DFT results

According to LDA, BN in P-6m2 (under 1.5 GPa pressure) (remark: without LO-TO splitting) has a highest optical phonon frequency at Γ of 1403 cm^-1. When BN (hexagonal, AA' stacking, P63/mmc) at ambient pressure is measured, the highest zone-centre phonon is 1367 cm⁻¹ (infrared spectroscopy). At the r2SCAN level, WPb2 in P6222 (remark: without LO-TO splitting) shows a highest optical phonon frequency at Γ of 154 cm^-1. According to PBE, alpha-LiAlO2 in R-3m (+2.4% uniaxial strain along [1-100]) (remark: without LO-TO splitting) has a highest optical phonon frequency at Γ of 693 cm^-1. At the MACE-MPA-0 (machine-learned potential) level, WTaGe2Si2 in P4mm (remark: without LO-TO splitting) shows a highest optical phonon frequency at Γ of 305 cm^-1. At the LDA level, Bi2Te2Se in R-3m (biaxially strained by -4.5% in the (0001) plane) (remark: without LO-TO splitting) shows a highest optical phonon frequency at Γ of 165 cm^-1. Experiment gives unstrained Bi2Te2Se (R-3m) a highest zone-centre phonon of 157.7 cm⁻¹ (8 K, Raman scattering). At the PBEsol level, Si3GeSn2 in I-4m2 (under 2 GPa pressure) (remark: without LO-TO splitting) shows a highest optical phonon frequency at Γ of 377 cm^-1. At the rev-vdW-DF2 level, SnZnSe2 in P4mm (remark: without LO-TO splitting) shows a highest optical phonon frequency at Γ of 190 cm^-1. According to PBEsol, Bi2O2Se in I4/mmm (-1.6% uniaxial strain parallel to [001]) (remark: without LO-TO splitting) has a highest optical phonon frequency at Γ of 433 cm^-1. At the PBE level, vacancy-ordered double perovskite Cs2SnCl6 in Fm-3m (remark: without LO-TO splitting) shows a highest optical phonon frequency at Γ of 280 cm^-1. In experiments on Cs2SnCl6 (Fm-3m), the highest zone-centre phonon is 308 cm⁻¹ (vacancy-ordered double perovskite, powder, Raman spectroscopy). According to MACE-MPA-0 (machine-learned potential), ordered HgS0.5Te0.5 in R3m (remark: without LO-TO splitting) has a highest optical phonon frequency at Γ of 204 cm^-1. According to PET-OMat-S (machine-learned potential), K2AgSbCl6 in Fm-3m (at 1 GPa) (remark: without LO-TO splitting) has a highest optical phonon frequency at Γ of 285 cm^-1. At the PBE level, ordered Na0.5Li0.5CuO2 in P-1 (remark: without LO-TO splitting) shows a highest optical phonon frequency at Γ of 630 cm^-1. At the GFN1-xTB (tight binding) level, ordered Ge0.625Si0.375 in P3m1 (under 6 GPa pressure) (remark: without LO-TO splitting) shows a highest optical phonon frequency at Γ of 485 cm^-1. According to PET-OMat-S (machine-learned potential), BaAl2 in Fd-3m (remark: without LO-TO splitting) has a highest optical phonon frequency at Γ of 205 cm^-1. According to r²SCAN+D3(BJ), AlBNAs in P-6m2 (remark: without LO-TO splitting) has a highest optical phonon frequency at Γ of 964 cm^-1. According to PBE, a sheet of PbO (-0.5% in-plane biaxial strain) (remark: without LO-TO splitting) has a highest optical phonon frequency at Γ of 466 cm^-1. According to SevenNet-0 (machine-learned potential), SnGe4Si7 in Cm (remark: without LO-TO splitting) has a highest optical phonon frequency at Γ of 394 cm^-1. At the PBE level, antiperovskite Ca3SnO (biaxially strained by -0.75% in the (001) plane) (remark: without LO-TO splitting) shows a highest optical phonon frequency at Γ of 293 cm^-1. According to PET-MAD-S 1.6 (machine-learned potential), In3AsSb2 in I-4m2 (biaxially strained by +1.5% in the (001) plane) (remark: without LO-TO splitting) has a highest optical phonon frequency at Γ of 192 cm^-1. According to PBEsol, AlLi in P-6m2 (remark: without LO-TO splitting) has a highest optical phonon frequency at Γ of 407 cm^-1. At the PBEsol level, L10 CuNi in P4/mmm (+3% uniaxial strain along [100]) (remark: without LO-TO splitting) shows a highest optical phonon frequency at Γ of 289 cm^-1. At the SevenNet-0 (machine-learned potential) level, SnWO5 in Pm (remark: without LO-TO splitting) shows a highest optical phonon frequency at Γ of 830 cm^-1. According to GFN1-xTB (tight binding), Al3P2As in P3m1 (remark: without LO-TO splitting) has a highest optical phonon frequency at Γ of 414 cm^-1. According to LDA, B2 RuSi (remark: without LO-TO splitting) has a highest optical phonon frequency at Γ of 238 cm^-1. At the SevenNet-l3i5 (machine-learned potential) level, ordered Ta0.25Nb0.75Se2 in P2/m (remark: without LO-TO splitting) shows a highest optical phonon frequency at Γ of 257 cm^-1. According to optB88-vdW, ZnAl in R-3m (in the CdAl lattice) (remark: without LO-TO splitting) has a highest optical phonon frequency at Γ of 114 cm^-1. At the GFN1-xTB (tight binding) level, ordered Ge0.25Si0.75 in P3m1 (+2.4% equibiaxial strain in (0001), other strain components zero) (remark: without LO-TO splitting) shows a highest optical phonon frequency at Γ of 397 cm^-1. Experiment gives Ge0.25Si0.75 (diamond-type random alloy, Fd-3m) a highest zone-centre phonon of 502 cm⁻¹ (film, 300 K, Raman scattering). According to PET-OMAD-S (machine-learned potential), PdHg7 in Pmm2 (remark: without LO-TO splitting) has a highest optical phonon frequency at Γ of 185 cm^-1. According to r²SCAN+SOC, InGaAsBi in R3m (remark: without LO-TO splitting) has a highest optical phonon frequency at Γ of 231 cm^-1. According to Stillinger-Weber (force field), CdZnSe2 in R3m (remark: without LO-TO splitting) has a highest optical phonon frequency at Γ of 318 cm^-1. At the PBE+D3(BJ) level, Al8Se5S3 in P3m1 (on the lattice of Ga8Se5S3) (remark: without LO-TO splitting) shows a highest optical phonon frequency at Γ of 472 cm^-1. According to PBEsol, antifluorite Mg2Sn in Fm-3m (at 3 GPa) (remark: without LO-TO splitting) has a highest optical phonon frequency at Γ of 256 cm^-1. As measured, Mg2Sn (antifluorite, Fm-3m) at ambient pressure has a highest zone-centre phonon of 221 cm⁻¹ (ceramic, 300 K, Raman spectroscopy).